First-principles data

ZnSc2Zr in P4/mmm, no. 123 was studied in SevenNet-l3i5 (machine-learned potential), where its V/N equals 21.8 Å³/atom.
Within MACE-MPA-0 (machine-learned potential), Pt2AlSi in P21/m is found to have a V/N of 15.6 Å³/atom.
ScTi3P2 in I4mm was studied in PET-OMat-S (machine-learned potential), where its V/N equals 15.7 Å³/atom.
ordered InP0.2Sb0.8 in I-4, no. 82 (at p = 3 GPa) was studied in r2SCAN, where its V/N equals 31.3 Å³/atom.
Zr3Ru3Si2Ge in P-62m (P-62m order with 42% unlike pairs) was studied in r2SCAN, where its V/N equals 16.1 Å³/atom.
Cr3B4 in Immm (at 4 GPa) was studied in r2SCAN, where its V/N equals 7.8 Å³/atom. Measurements on Cr3B4 (Immm) at ambient pressure find a volume of 8.20 Å³/atom (diffraction).
BaCuZnAl in R3m, no. 160 was studied in vdW-DF, where its V/N equals 25.0 Å³/atom.
fluorite-type lead(IV) oxide was studied in rev-vdW-DF2, where its V/N equals 12.9 Å³/atom. When PbO2 (P42/mnm) is measured, the volume is 13.88 Å³/atom (diffraction).
LiLa2AuO2S2 in P-4m2 was studied in MACE-MPA-0+D3(BJ) (machine-learned potential), where its V/N equals 17.3 Å³/atom.
CaCuCl4 in I4/mcm, no. 140 was studied in AM05 (remark: doubtful), where its V/N equals 22.6 Å³/atom.
TlNbF8 in Amm2, no. 38 was studied in PET-MAD-S 1.6 (machine-learned potential), where its V/N equals 13.6 Å³/atom.
Within PBEsol, YSc2O3 in P-3m1 is found to have a V/N of 11.7 Å³/atom.
Within r2SCAN, HfNiGe in P-62m, no. 189 is found to have a V/N of 15.1 Å³/atom.
Within GFN1-xTB (tight binding), ordered In0.8Ga0.2N in I-4, no. 82 (under biaxial strain of +1.2% in the (001) plane) is found to have a V/N of 16.5 Å³/atom.
Within PBEsol, Ag2Sb2MnS6 in C2/m is found to have a V/N of 20.1 Å³/atom.
Within r2SCAN, Ti4MnMoNi2 in P4/mmm is found to have a V/N of 13.9 Å³/atom.